We ran PBE on CrGa4 intermetallic in Immm, No. 71 (remark: not the ground state) and found that its net moment is 0.60 μB per atom.
When TaNbMo2Co8 in P3m1 (+1% uniaxial strain along [1-100]) is calculated with PBEsol, the mean transverse strain is -0.269 %.
When CoAl (cobalt aluminide) in R-3m, No. 166 is calculated with PBEsol, the density of states within about 0.2 eV of the Fermi level is 0.894 states/eV per atom, the mean Fermi velocity is 3.467 10⁵ m/s, the spin polarisation near the Fermi level is -26.82 % and the largest spin moment on one atom is 0.639 μB.
When Ge1 Si6 Sn1 in R3m, No. 160 ((0001) plane strained biaxially by +3.6%, remaining dimensions unchanged) is calculated with GFN1-xTB (tight binding), the lowest optical phonon at the zone centre (negative if imaginary) is 77.07 cm⁻¹.
We ran PBEsol on Mn3PtNi2Sb3 in P3m1 (-1% biaxial strain in the (0001) plane) and found that its density of states within about 0.2 eV of the Fermi level is 0.241 states/eV per atom, its spin polarisation near the Fermi level is 91.39 %, its largest spin moment on one atom is 3.603 μB, its energy relative to the unstrained cell is 2.008 meV/atom and its mean in-plane stress, positive in tension is -1.858 GPa.
When As2 Ga1 In2 N1 in P3m1, No. 156 is calculated with PET-MAD-S 1.6 (machine-learned potential) (remark: doubtful: the cell is unstable against strain in DFT), the elastic constant C11 is 46.80 GPa, the elastic constant C12 is 107.1 GPa, the elastic constant C13 is 44.10 GPa, the elastic constant C33 is 157.7 GPa and the elastic constant C44 is 25.86 GPa.
We ran GLLB-SC on HfZrO4 (HZO) in Pc, No. 7 (-1.5% (001) biaxial strain) and found that its calculated smallest direct gap is 7.336 eV.
We ran PBE0@PBE on As1 Ba1 Cd1 F1 in P4/nmm, No. 129 (+1% uniaxial strain parallel to [001]) and found that its calculated smallest direct gap is 2.405 eV.
We ran PBEsol on Sn5Si6 (tin silicide) in C2/c, No. 15 (at 4 gigapascals) and found that its density of states within about 0.4 eV of the Fermi level is 0.449 states/eV per atom.
We ran LDA on a sheet of Br1 Ge2 P1 (biaxially strained in plane by -1.2%) and found that its ionization potential is 5.89 eV.
We ran revPBE on Lu2O3 (lutetium(III) oxide) in P-3m1, No. 164 (remark: without LO-TO splitting) and found that its top optical phonon is 503 cm⁻¹. Experimentally, Lu2O3 (Ia-3) has a highest zone-centre phonon of 612 cm⁻¹ (Raman).
When HfWO5 (hafnium tungsten oxide) in I4mm, No. 107 (at 20 gigapascals) is calculated with PBEsol, the lattice constant a is 5.195 Å, the lattice constant c is 7.088 Å, the density is 7.679 g/cm³ and the mean distance to the nearest neighbour is 1.812 Å.
When Cd4HgS5 (cadmium mercury sulfide) in P63mc, No. 186 is calculated with Stillinger-Weber (force field) (remark: without LO-TO splitting), the top optical phonon is 380 cm⁻¹.
When Ga2TeS in P-6m2 is calculated with PBE+D3(BJ) (remark: without LO-TO splitting), the top optical phonon is 308 cm⁻¹.
When Sn2ZrTiO6 (tin zirconium titanium oxide) in P4mm, No. 99 is calculated with PBEsol+U (remark: doubtful: it includes the strain energy of another functional's geometry), the energy relative to the Pmm2 structure is -8.05 meV/atom.
When Co1 Ge1 Ni1 Si1 in P21, No. 4 (-1.5% (010) biaxial strain) is calculated with PBEsol, the lattice constant a is 4.444 Å, the lattice constant b is 4.607 Å, the lattice constant c is 4.456 Å, the density is 7.947 g/cm³, the mean distance to the nearest neighbour is 2.330 Å and the shortest distance from Si to its first shell of neighbours is 2.303 Å.